DFT results

orthorhombic FeCoNi2B2 in Fmm2, #42 by DFT-LDA (remark: doubtful: it includes the strain energy of another functional's geometry) -> energy of formation -0.30 eV/atom
HfTeS2, nanosheet by r²SCAN -> ionization energy 4.94 eV
orthorhombic GaAl2P3 in C222, #21, -1% biaxial strain in the (010) plane by PET-MAD-S 1.6+D3(BJ) (machine-learned potential) -> volume 19.9 Å³/atom
rhombohedral Zn2ScAl3O8 in R-3m, #166 by GGA-PBEsol -> volume 10.0 Å³/atom
orthorhombic BaSrZr2O6 in Amm2, #38, +4.5% biaxial strain in the (001) plane by rigid-ion Morse (force field) -> volume 15.4 Å³/atom
orthorhombic WMoGeSi3 in Amm2, #38 by PET-OMat-S (machine-learned potential) -> bulk modulus 196 GPa
trigonal Hf2WMo3N6 in P3m1, #156, at 2 GPa by r²SCAN -> density of states within about 0.4 eV of the Fermi level 0.342 states/eV per atom
V6GaPb in Pm-3 by GGA-PBE -> lattice constant a 4.921 Å, density 8.116 g/cm³, mean distance to the nearest neighbour 2.418 Å
orthorhombic Rb2SnO2 in P2_12_12_1, #19, -1% biaxial strain in the (001) plane by PET-OMat-S+D3(BJ) (machine-learned potential) -> energy relative to the unstrained cell 0.888 meV/atom, mean in-plane stress, positive in tension -0.604 GPa
orthorhombic W2GeSi3 in Cmmm, #65 by GGA-PBEsol -> lattice constant a 4.568 Å, lattice constant b 7.905 Å, lattice constant c 9.138 Å, density 10.56 g/cm³, mean distance to the nearest neighbour 2.603 Å, shortest distance from Si to its first shell of neighbours 2.588 Å
cubic SrZrO3 in Pm-3m, #221 by TPSS -> volume 14.4 Å³/atom; vs experiment: SrZrO3 (Pnma): volume 13.79 Å³/atom (diffraction)
KFe2As2 in I4/mmm by GGA-PBEsol -> density of states within about 0.2 eV of the Fermi level 0.874 states/eV per atom, spin polarisation near the Fermi level -65.53 %, largest spin moment on one atom 0.987 μB
Si4C3Ge in Amm2 by PET-MAD-S 1.6 (machine-learned potential) -> energy of formation 0.15 eV/atom
cubic MgYAuSn in F-43m, #216 by PET-OMat-S (machine-learned potential) -> lowest optical phonon at the zone centre (negative if imaginary) 59.04 cm⁻¹
tetragonal Sr2VSi2O8 in P4bm, #100 by PBE+U -> energy of formation -3.20 eV/atom
rhombohedral HgMnTe2 in R3m, #160 by PET-OMat-S (machine-learned potential) (remark: not the ground state; without LO-TO splitting) -> top optical phonon 174 cm-1
cubic BaTiO3, +1.6% biaxial strain in the (001) plane, other dimensions held by MACE-MPA-0 (machine-learned potential) -> energy relative to the unstrained cell 7.913 meV/atom, mean in-plane stress, positive in tension 5.774 GPa
trigonal AlBN2 in P3m1, #156, -3.6% biaxial strain in the (0001) plane by HSE06@PBE -> calculated smallest direct gap 6.445 eV
rutile HfO2 in P42/mnm by GGA-PBEsol -> lattice constant a 4.811 Å, lattice constant c 3.198 Å, density 9.444 g/cm³, mean distance to the nearest neighbour 2.076 Å, shortest distance from Hf to its first shell of neighbours 2.076 Å, longest distance from Hf to its first shell of neighbours 2.077 Å; vs experiment: HfO2 (phase not stated): density 10.108 g/cm³ (X-ray diffraction)
trigonal Mg4Ta2Se9 in P-3c1, #165 by SevenNet-0 (machine-learned potential) (remark: without LO-TO splitting) -> top optical phonon 234 cm-1
rhombohedral SnGeSe2 in R-3m, #166 by GGA-PBE -> volume 25.1 Å³/atom
trigonal LiMnOS in P3m1, #156 by GGA-PBEsol -> volume 11.0 Å³/atom
rhombohedral Ga5B2N7 in R3m, #160 by PET-OMat-S (machine-learned potential) -> bulk modulus 198 GPa
KLaZr2O6 in I-42m by r2SCAN+rVV10 (remark: doubtful: it includes the strain energy of another functional's geometry) -> energy of formation -3.58 eV/atom